First-principles data

Within r2SCAN meta-GGA, NiCu2Sn4 (C2/m) (+1% uniaxial strain along [001]) is found to have a mean density of states in a window of roughly ±0.2 eV centred on E$_F$ of 0.334 states/eV per atom, an E$_{strain}$ of 0.638 meV/atom and an applied uniaxial stress (σ > 0 for tension) of 1.011 GPa.
Within HSE06+D3, H$_8$N$_2$IBr (P4mm, tetragonal) is found to have an atomic volume of 12.7 Å³ per atom.
ZnGa$_2$GeN$_4$ (I-42m, tetragonal) (+4.5% biaxial strain in the (001) plane) was studied in r2SCAN meta-GGA, where its a equals 4.735 Å, its c-axis lattice parameter equals 8.409 Å, its mass density equals 5.874 g/cm^3, its average nearest-neighbor distance ⟨d$_{NN}$⟩ equals 1.930 Å, its shortest N–X distance (X in the first shell) equals 1.881 Å and its d$_{max}$ from N to its first coordination shell equals 2.079 Å.
CaY$_2$Pt$_3$ (P4/mmm, tetragonal) (on the lattice of CaSc2Pt3) was studied in DFT (PBEsol), where its room-temperature resistivity equals 6.8 uOhm cm.
In$_2$GaN$_2$As (P3m1, trigonal) was studied in DFT (PBEsol), where its atomic volume equals 17.6 Å³ per atom.
GeSi$_2$ (I-4m2, tetragonal) was studied in HSE06 hybrid DFT, where its calculated band-gap energy equals 1.12 eV.
Mg$_4$CuGa (I422, tetragonal) was studied in DFT (PBEsol) (remark: without LO-TO splitting), where its highest Γ-point phonon frequency equals 266 cm^-1.
Hf$_2$ZrTiS$_4$Se$_4$ (P1, triclinic) was studied in r2SCAN+rVV10, where its atomic volume equals 23.1 Å³ per atom.
Within DFT (PBEsol), BaBePH (P3m1, trigonal) (remark: without LO-TO splitting) is found to have a highest Γ-point phonon frequency of 1482 cm^-1.
Within HISS, Rh$_2$CuAl (P4/mmm, tetragonal) is found to have a calculated band-gap energy of 0.00 eV.
Within SCAN+rVV10, NOClF4 (I4cm) (at 3 GPa) is found to have an atomic volume of 12.2 Å³ per atom.
Within MACE-MPA-0 (machine-learned potential), K2NiF4-type Rb$_2$MgF$_4$ (+3% uniaxial strain along [100], other dimensions held) is found to have a min. optical phonon freq. at Γ (imag. as negative) of 72.13 cm^-1.
Within DFT (PBEsol), WSi (P4/nmm, tetragonal) (+2% uniaxial strain along [100]) is found to have a calculated band-gap energy of 0.00 eV.
In$_4$GaAs$_4$Sb (I-4m2, tetragonal) (+0.75% biaxial strain in the (001) plane) was studied in r2SCAN meta-GGA, where its calculated band-gap energy equals 0.00 eV.
Within r2SCAN meta-GGA, EuGe2-type barium disilicide is found to have an a of 4.057 Å, a c-axis lattice parameter of 5.375 Å, a mass density of 4.194 g/cm^3, an average nearest-neighbor distance ⟨d$_{NN}$⟩ of 2.732 Å, a shortest Ba–X distance (X in the first shell) of 3.314 Å and a d$_{max}$ from Ba to its first coordination shell of 3.314 Å. In the lab, BaSi2 (P-3m1) shows a = 4.061, c = 5.293 Å (polycrystal, powder XRD) and a density of 4.26 g/cm³ (high-pressure form, EuGe2 type).
Cu$_2$CdSiSSe$_3$ (Cm, monoclinic) (+1.6% uniaxial strain along [100], other dimensions held) was studied in PBE0, where its calculated minimum direct energy gap equals 2.300 eV, its E$_{strain}$ equals 1.850 meV/atom and its applied uniaxial stress (σ > 0 for tension) equals 1.698 GPa.
Cs$_2$RbKCl$_2$F$_2$ (P2/m, monoclinic) was studied in PBEsol+D3(BJ) (remark: doubtful), where its m$_h$* (harmonic average over directions) equals 3.735 m0.
Sc$_3$Cu$_2$Zn (P4/mmm, tetragonal) was studied in HSE06 hybrid DFT, where its mean density of states in a window of roughly ±0.2 eV centred on E$_F$ equals 0.505 states/eV per atom, its Hill-averaged shear modulus G$_H$ equals 48.50 GPa, its aggregate Young's modulus Y (VRH) equals 122.1 GPa, its C11 equals 137.5 GPa, its C12 equals 56.43 GPa and its C13 equals 62.69 GPa.
MoHfFeAl (P4mm, tetragonal) was studied in mBEEF, where its calculated band-gap energy equals 0.00 eV.
LaY$_4$Cd (P4/mmm, tetragonal) was studied in SevenNet-0 (machine-learned potential) (remark: without LO-TO splitting), where its highest Γ-point phonon frequency equals 125 cm^-1.
Within r2SCAN meta-GGA, AlIn3Te4 (I422) is found to have an ω$_{max}$(Γ) of the simulation cell of 187.7 cm^-1.
Mg$_2$Zn$_3$O$_5$ (Cm, monoclinic) was studied in HSE06 hybrid DFT, where its calculated minimum direct energy gap equals 3.286 eV. Measurements on Zn0.6Mg0.4O (alloy, wurtzite, P63mc) find an optical gap of 4.35 eV (film, 298 K, direct-gap plot, excitonic edge, barrier layer, optical transmittance).
InGa3N3As (P3m1) was studied in DFT (PBEsol), where its mean density of states in a window of roughly ±0.2 eV centred on E$_F$ equals 0.122 states/eV per atom.
Within r2SCAN meta-GGA, GaAlP$_2$ (C2/m, monoclinic) (at 0.5 GPa) (remark: doubtful) is found to have a static dielectric constant ε$_0$ of 11.4.
MgZnSSe (Pmm2, orthorhombic) was studied in r2SCAN meta-GGA, where its atomic volume equals 22.7 Å³ per atom.
YAu2Mg2 (I4/mmm) (on the lattice of YAu2Al2) was studied in r2SCAN+SOC, where its calculated band-gap energy equals 0.00 eV.
La$_3$InO (P4/mmm, tetragonal) was studied in r2SCAN meta-GGA, where its atomic volume equals 26.1 Å³ per atom.
Within EAM (force field), Ag$_4$Al (Immm, orthorhombic) (remark: without LO-TO splitting) is found to have a highest Γ-point phonon frequency of 236 cm^-1.
Cr2Mn3Al (P4/mmm) was studied in revTPSS, where its ΔH$_f$ equals -0.13 eV/atom.
Mg$_2$Si$_3$GeO$_{10}$ (P-1, triclinic) was studied in r2SCAN meta-GGA, where its min. optical phonon freq. at Γ (imag. as negative) equals 161.9 cm^-1, its average high-frequency dielectric constant equals 2.961 and its directionally averaged long-wavelength refractive index equals 1.721.
Within DFT (PBEsol), Na2SiS3 (Cmc21) is found to have a static dielectric constant ε$_0$ of 6.8.
CaGa$_3$Al$_4$ (P4/mmm, tetragonal) (on the lattice of SrGa3Al4) was studied in r2SCAN meta-GGA, where its average nearest-neighbor distance ⟨d$_{NN}$⟩ equals 2.692 Å and its avg. NN distance at the Ca site (16 neighbors) equals 3.424 Å.